First-principles data

YCo2Ge2 (I4/mmm) was studied in r²SCAN, where its density of electronic states g(E) within roughly 0.2 eV on either side of the Fermi level equals 0.506 states/eV per atom.

Mg1 O3 Zn2 (Imm2) was studied in PBE0@PBE, where its calculated E_gap equals 3.98 eV. Measurements on Mg1 O3 Zn2 (alloy, P63mc) find a band gap of 3.99 eV (film, optical transmission).

Within GGA-PBEsol, the (11-20) surface of Ge3C (P-6m2) (3.6 Å film) is found to have a WF of 4.73 eV.

Within PET-OMat-S+D3(BJ) (machine-learned potential), ordered AlP0.6As0.4 (R3m) is found to have a formation energy from the elements of -0.50 eV/atom.

Within GGA-PBE, the (100) surface of In1 Li2 O4 Sc1 (I-4m2) (6.4 Å slab) is found to have an ionization potential of 5.25 eV.

Ta1 W1 (Cmmm) was studied in GGA-PBEsol, where its density of electronic states g(E) within roughly 0.2 eV on either side of the Fermi level equals 0.746 states/eV per atom and its ⟨vF⟩ equals 6.498 10⁵ m/s.

Within PET-OMat-S+D3(BJ) (machine-learned potential), Cd6Te5Se (P31m) is found to have a second-order elastic constant C44 of 10.22 GPa, a VRH Poisson's ratio of 0.363, a polycrystalline P-wave velocity of 3.156 km s⁻¹, a shear sound speed (polycrystalline) of 1.463 km s⁻¹ and a ΘD (elastic) of 152.0 K.

Within GGA-PBE, N6 Sc5 Y1 (C2/m) is found to have a lowest optical phonon frequency at Γ (imaginary shown as negative) of 160.3 cm^-1.

Within GGA-PBE, Te_Sb (next to 3 Ga and 1 In) in Ga2 In1 P1 Sb2 (P3m1) (1 of 8 replaced) is found to have a density of electronic states g(E) within roughly 0.4 eV on either side of the Fermi level of 0.147 states/eV per atom.

As1 Cd2 P3 Sn2 (C2) was studied in GGA-PBE, where its Hill-averaged shear modulus GH equals 27.02 GPa, its aggregate Young's modulus Y (VRH) equals 69.51 GPa, its largest normal-mode wavenumber at the simulation cell's Brillouin-zone center equals 317.4 cm^-1, its alloy formation enthalpy from the I-42d parent compounds CdSnAs2 and CdSnP2 equals 2.778 meV per atom, its VRH Poisson's ratio equals 0.286 and its polycrystalline P-wave velocity equals 4.311 km s⁻¹.

Al3 Ga1 N6 Sc2 (C2/m) was studied in PET-OMat-S (machine-learned potential), where its bulk modulus K equals 225 GPa.

Neutral V_C in C1 Ge5 (P-1) (24-atom supercell) was studied in GFN1-xTB (tight binding), where its density of electronic states g(E) within roughly 0.4 eV on either side of the Fermi level equals 0.236 states/eV per atom.

Within r2SCAN+D3(BJ), Al2Ga4Se3S3 (Cm) is found to have a harmonic average of the effective mass of holes over crystal directions of 0.482 mₑ.

A sheet of Sn3S2Se4 (Cm) (2 layers) was studied in HSE06@PBE, where its calculated smallest valence-to-conduction band gap at the same k-point equals 1.334 eV.

The (111) surface of C (Fd-3m) (8.2 Å film, hydrogen-capped) was studied in HSE, where its electron affinity equals 0.79 eV.

Neutral V_O (3-fold site) in As2 O8 Sr3 (R-3m) (52-atom simulation cell, with respect to the elemental phases) was studied in GGA-PBEsol (remark: doubtful: it includes the strain energy of another functional's geometry), where its E_f equals 2.77 eV.